1. SmBS3 [Pna21]: r²SCAN bulk over shear modulus 2.27, longitudinal sound speed 4.72 km/s, transverse sound speed 2.48 km/s, mean sound speed 2.78 km/s, Debye temperature 305 K, minimum lattice thermal conductivity 0.73 W/(m K)
2. SrRhIrGa2 [I-4m2]: r²SCAN (remark: metallic, and in good metals electrons carry most of the heat) bulk over shear modulus 1.87, longitudinal sound speed 4.14 km/s, transverse sound speed 2.31 km/s, mean sound speed 2.57 km/s, Debye temperature 286 K, minimum lattice thermal conductivity 0.68 W/(m K)
3. Ca6NbO8 [Fm-3m]: r²SCAN bulk over shear modulus 1.54, longitudinal sound speed 7.59 km/s, transverse sound speed 4.48 km/s, mean sound speed 4.96 km/s, Debye temperature 609 K, minimum lattice thermal conductivity 1.6 W/(m K)
4. Y4Ni2SnGe4 [C2/m]: r²SCAN (remark: metallic, and in good metals electrons carry most of the heat) bulk over shear modulus 1.79, longitudinal sound speed 4.93 km/s, transverse sound speed 2.79 km/s, mean sound speed 3.10 km/s, Debye temperature 341 K, minimum lattice thermal conductivity 0.80 W/(m K)
5. Ti3O5 [P1]: r2SCAN+U bulk over shear modulus 2.74, longitudinal sound speed 8.25 km/s, transverse sound speed 4.09 km/s, mean sound speed 4.59 km/s, Debye temperature 600 K, minimum lattice thermal conductivity 1.8 W/(m K)
6. CeNiGa [P-62m]: r²SCAN (remark: metallic, and in good metals electrons carry most of the heat) bulk over shear modulus 2.43, longitudinal sound speed 4.36 km/s, transverse sound speed 2.25 km/s, mean sound speed 2.51 km/s, Debye temperature 286 K, minimum lattice thermal conductivity 0.72 W/(m K)
7. Sr6TeSe5 [C2/m]: r2SCAN+rVV10 bulk over shear modulus 1.52, longitudinal sound speed 4.26 km/s, transverse sound speed 2.52 km/s, mean sound speed 2.79 km/s, Debye temperature 263 K, minimum lattice thermal conductivity 0.52 W/(m K)
8. FeNbTe3 [P21/m]: r2SCAN+rVV10 bulk over shear modulus 1.34, longitudinal sound speed 2.90 km/s, transverse sound speed 1.77 km/s, mean sound speed 1.96 km/s, Debye temperature 195 K, minimum lattice thermal conductivity 0.40 W/(m K)
9. BaMoAsO6 [P312]: r2SCAN+U bulk over shear modulus 2.48, longitudinal sound speed 5.56 km/s, transverse sound speed 2.85 km/s, mean sound speed 3.19 km/s, Debye temperature 389 K, minimum lattice thermal conductivity 1.1 W/(m K)
10. NaCl-type PrP: r2SCAN+rVV10 (remark: metallic, and in good metals electrons carry most of the heat) bulk over shear modulus 1.49, longitudinal sound speed 5.35 km/s, transverse sound speed 3.19 km/s, mean sound speed 3.53 km/s, Debye temperature 354 K, minimum lattice thermal conductivity 0.74 W/(m K)
11. Hf2CoP [P21/m]: r²SCAN (remark: metallic, and in good metals electrons carry most of the heat) bulk over shear modulus 1.83, longitudinal sound speed 5.09 km/s, transverse sound speed 2.86 km/s, mean sound speed 3.19 km/s, Debye temperature 376 K, minimum lattice thermal conductivity 0.95 W/(m K)
12. Y3AgGeS7 [P63]: r²SCAN bulk over shear modulus 2.16, longitudinal sound speed 4.95 km/s, transverse sound speed 2.65 km/s, mean sound speed 2.96 km/s, Debye temperature 320 K, minimum lattice thermal conductivity 0.75 W/(m K)
13. MgCr2Pd8 [C2/m]: r²SCAN (remark: metallic, and in good metals electrons carry most of the heat) bulk over shear modulus 2.55, longitudinal sound speed 4.87 km/s, transverse sound speed 2.47 km/s, mean sound speed 2.77 km/s, Debye temperature 335 K, minimum lattice thermal conductivity 0.90 W/(m K)
14. YRuPdGe2 [I-4m2]: r²SCAN (remark: metallic, and in good metals electrons carry most of the heat) bulk over shear modulus 2.05, longitudinal sound speed 5.27 km/s, transverse sound speed 2.86 km/s, mean sound speed 3.20 km/s, Debye temperature 365 K, minimum lattice thermal conductivity 0.90 W/(m K)
15. C30H22Cl4CuN8O4 [P-1]: r2SCAN+rVV10 bulk over shear modulus 1.84, longitudinal sound speed 3.75 km/s, transverse sound speed 2.11 km/s, mean sound speed 2.35 km/s, Debye temperature 320 K, minimum lattice thermal conductivity 0.93 W/(m K)
16. Ca2Mg3Pt2 [C2/m]: r²SCAN (remark: metallic, and in good metals electrons carry most of the heat) bulk over shear modulus 2.10, longitudinal sound speed 4.07 km/s, transverse sound speed 2.19 km/s, mean sound speed 2.45 km/s, Debye temperature 259 K, minimum lattice thermal conductivity 0.59 W/(m K)
17. C26H32N2O8 [P-1]: r2SCAN+rVV10 bulk over shear modulus 1.82, longitudinal sound speed 3.88 km/s, transverse sound speed 2.18 km/s, mean sound speed 2.43 km/s, Debye temperature 355 K, minimum lattice thermal conductivity 1.1 W/(m K)
18. Li4Mn3V(PO4)4 [Pm]: r2SCAN+U bulk over shear modulus 1.90, longitudinal sound speed 6.77 km/s, transverse sound speed 3.77 km/s, mean sound speed 4.19 km/s, Debye temperature 567 K, minimum lattice thermal conductivity 1.6 W/(m K)
19. CsSCN [Pnma]: r2SCAN+rVV10 bulk over shear modulus 2.76, longitudinal sound speed 2.80 km/s, transverse sound speed 1.39 km/s, mean sound speed 1.56 km/s, Debye temperature 157 K, minimum lattice thermal conductivity 0.36 W/(m K) [measured: Debye temperature 132 K (from elastic constants, from room-temperature ultrasonic elastic constants)]
20. MgPd2In4 [R-3m]: r²SCAN (remark: metallic, and in good metals electrons carry most of the heat) bulk over shear modulus 3.32, longitudinal sound speed 3.52 km/s, transverse sound speed 1.63 km/s, mean sound speed 1.84 km/s, Debye temperature 193 K, minimum lattice thermal conductivity 0.47 W/(m K)
21. BaNi(PO4)2 [C2/m]: r2SCAN+U bulk over shear modulus 1.54, longitudinal sound speed 5.93 km/s, transverse sound speed 3.50 km/s, mean sound speed 3.87 km/s, Debye temperature 495 K, minimum lattice thermal conductivity 1.3 W/(m K)
22. Li3ScRh2O6 [C2/m]: r²SCAN bulk over shear modulus 2.07, longitudinal sound speed 6.21 km/s, transverse sound speed 3.37 km/s, mean sound speed 3.76 km/s, Debye temperature 528 K, minimum lattice thermal conductivity 1.6 W/(m K)
23. Hf2NbC2 [C2/c]: r²SCAN (remark: metallic, and in good metals electrons carry most of the heat) bulk over shear modulus 1.49, longitudinal sound speed 5.83 km/s, transverse sound speed 3.47 km/s, mean sound speed 3.84 km/s, Debye temperature 471 K, minimum lattice thermal conductivity 1.2 W/(m K)
24. La3CuSnSe7 [P63]: r2SCAN+rVV10 bulk over shear modulus 2.02, longitudinal sound speed 3.87 km/s, transverse sound speed 2.11 km/s, mean sound speed 2.36 km/s, Debye temperature 236 K, minimum lattice thermal conductivity 0.51 W/(m K)